1. Ir₃RuO₈ [Cmmm, no. 65], F_O (site 3 of 3), 12.5% F: DFT-PBE density of states within about 0.4 eV of the Fermi level 0.493 states/eV per atom
2. (112̄0) LaGdO₃ surface [P3m1, no. 156], 7.6 Å film: DFT-PBEsol net moment 1.40 μB/atom
3. SrCsBr₂Cl [Pm, no. 6]: rev-vdW-DF2 mean electron mass 0.37 m_e
4. niobium (Nb) [Im3̄m, no. 229], (001) slab, 14.7 Å film: DFT (LDA) density of states within about 0.2 eV of the Fermi level 1.153 states/eV per atom
5. ordered Na₀.₇₅Li₁.₂₅Se [P4̄3m, no. 215]: DFT-PBE mean electron mass 0.27 m_e
6. NbPSe [C2/m, no. 12]: DFT-PBEsol density of states within about 0.4 eV of the Fermi level 0.492 states/eV per atom
7. NiIrSi [P6̄2m, no. 189]: PET-OMat-S (machine-learned potential) energy of formation -0.52 eV/atom
8. ordered Si₀.₅Ge₀.₅ [R3̄m, no. 166], under -1% of biaxial strain in the (0001) plane ({111} on the underlying cubic axes): DFT-r2SCAN calculated widest gap near the Fermi level 0.522 eV, calculated gap between filled and empty levels 0.522 eV; vs observed: Si0.5Ge0.5 (alloy, amorphous): optical gap = 1.43 eV (film, hydrogenated a-Si,Ge:H, about 50 at.% Ge, magnetron sputtered, Tauc plot)
9. (100) α-cristobalite germanium dioxide surface [P4₁2₁2, no. 92], 10.0 Å film: SevenNet-l3i5+D3(BJ) (machine-learned potential) surface energy 0.63 J/m2
10. TiCaB₄C₄ [P4/m, no. 83], Vac_Ti×, 40-atom cell, from the pure elements: DFT-PBE (remark: doubtful: it includes the strain energy of another functional's geometry) defect formation energy 3.26 eV
11. ordered Sn₀.₅Ge₀.₅S, atomically thin sheet: DFT-HSE06 electron affinity 2.88 eV
12. Hg₂Mg [I4/mmm, no. 139]: DFT-PBE volume 22.8 Å³/atom; vs observed: volume = 21.60 Å³/atom (diffraction)